{"compound": "LaYSiO5", "space_group": "No. 7", "system": "In_Si (site 1 of 2), 1 in 4", "method": "r2SCAN", "net spin magnetization integrated over the cell [Bohr magnetons]": 1, "largest local spin magnetic moment μ_spin [Bohr magnetons]": 0.566}
{"compound": "Cd3O2S", "space_group": "Cc", "system": "(010) surface, 17.0 Å film", "method": "HSE06", "electron affinity χ [eV]": 5.07}
{"compound": "Y6MnAs2", "space_group": "No. 157", "system": "Zn_As, 1 in 6", "method": "r2SCAN", "remark": "doubtful", "ΔE_sub [eV]": 2.80}
{"compound": "Sc4AsS3", "space_group": "I4/mmm", "system": "(100) surface, 7.8 Å film", "method": "r2SCAN+D3(BJ)-ATM", "work function [eV]": 2.96}
{"compound": "MgPbSe2", "space_group": "No. 12", "system": "P_Se (next to 3 Mg and 3 Pb), 1 in 16", "method": "r2SCAN", "ΔE_sub [eV]": 2.08}
{"compound": "TiZr2Ga2", "space_group": "No. 127", "method": "WC", "electronic DOS in a window of about ±0.4 eV centered on the Fermi energy [states/eV per atom]": 0.994, "spin polarisation near the Fermi level [%]": 0.22, "largest local spin magnetic moment μ_spin [Bohr magnetons]": 0.803}
{"compound": "Al5InAs6", "space_group": "P31m", "method": "r2SCAN", "direction-averaged hole mass mh (harmonic mean) [m0]": 0.298, "G_VRH [GPa]": 40.83, "VRH-averaged elastic modulus E [GPa]": 103.2, "ΔE_mix vs. P63mc InAs and P63mc AlAs [meV atom⁻¹]": 2.640, "polycrystalline Poisson's ratio ν (Hill average)": 0.263, "Vickers hardness (empirical model) [GPa]": 6.166}
{"compound": "Rh3PtAl4", "space_group": "No. 123", "system": "(110) facet, 6.2 Å film", "method": "r2SCAN+SOC", "work function [eV]": 4.87}
{"compound": "Zr2PdGe2", "space_group": "No. 127", "system": "(100) facet, 13.2 Å film", "method": "PBEsol", "electronic DOS in a window of about ±0.2 eV centered on the Fermi energy [states/eV per atom]": 0.652}
{"compound": "In3AlN3P", "space_group": "P3m1", "system": "(11-20) surface, 3.5 Å film", "method": "HSE12", "remark": "doubtful: this k-mesh is coarse for a metal", "electron affinity χ [eV]": 3.31}
{"compound": "Ta2Se", "space_group": "P4/nmm", "lab value": "band gap = 0 eV (a metal, no gap)", "method": "HSE06+D3(BJ)", "calculated energy band gap [eV]": 0.00}
{"compound": "ZrNi2Si", "space_group": "P63/mmc", "system": "(10-10) surface, 10.2 Å film", "method": "r2SCAN", "electronic DOS in a window of about ±0.2 eV centered on the Fermi energy [states/eV per atom]": 0.742}
{"compound": "Nb3MoWAl", "space_group": "No. 8", "method": "PET-OMat-S (machine-learned potential)", "cell volume per atom [A^3/atom]": 17.1}
{"compound": "Au4Ag3In2", "system": "(001) surface slab, about 8 Å thick (on the ordered crystal's own axes), with Ni for the outermost Ag", "method": "HSE06", "electronic DOS in a window of about ±0.2 eV centered on the Fermi energy [states/eV per atom]": 0.339}
{"compound": "Ru2Co3Ni5", "space_group": "P3m1", "method": "PBEsol", "ΔHf [eV per atom]": 0.10}
{"compound": "Cr3MoB4", "space_group": "Cm", "method": "OFR2", "electronic DOS in a window of about ±0.4 eV centered on the Fermi energy [states/eV per atom]": 0.626}
{"compound": "Ta3W2Mo", "space_group": "Pm", "system": "neutral Ta vacancy (next to 4 Mo, 4 Ta and 6 W), 36-atom cell", "method": "PBEsol", "electronic DOS in a window of about ±0.4 eV centered on the Fermi energy [states/eV per atom]": 0.746}
{"compound": "Cs2SrSn2S4", "space_group": "No. 12", "system": "(100) facet, 7.9 Å film", "method": "LDA", "electron affinity χ [eV]": 3.09}
{"compound": "Ga6PAs4Sb", "space_group": "Pmm2", "system": "neutral Sb-on-Ga antisite (site 3 of 6), 24-atom cell", "method": "r2SCAN", "mean outward NN displacement Δr around the defect [Å]": 0.264, "maximum host-atom displacement Δr_max [Å]": 0.310}
{"compound": "TlCdCrCl6", "space_group": "No. 149", "system": "(11-20) facet, 6.5 Å film", "method": "r2SCAN", "surface energy per unit area [J/m²]": 0.24}
{"compound": "CaAu2GaAl", "space_group": "I-4m2", "method": "HSE06", "electronic DOS in a window of about ±0.2 eV centered on the Fermi energy [states/eV per atom]": 0.396}
{"compound": "ScInN2", "space_group": "P3m1", "system": "(11-20) surface, 7.1 Å film", "method": "HISS", "electron affinity χ [eV]": 2.82}
{"compound": "BaGeAsP", "space_group": "No. 24", "method": "PBEsol+D3(BJ)", "ΔE_mix vs. I-42d BaGeP2 and I-42d BaGeAs2 [meV atom⁻¹]": 5.426}
{"compound": "Pd2Ga2Al", "system": "(10-10) surface slab, about 11 Å thick (on the ordered crystal's own axes), with Tl for the outermost Ga", "method": "PBEsol", "average nearest-neighbor distance ⟨dNN⟩ [Å]": 2.517, "thickness d from the bottommost to the topmost atom [Å]": 10.98, "distance from a substituted site to the nearest host atom in the film [Å]": 2.642}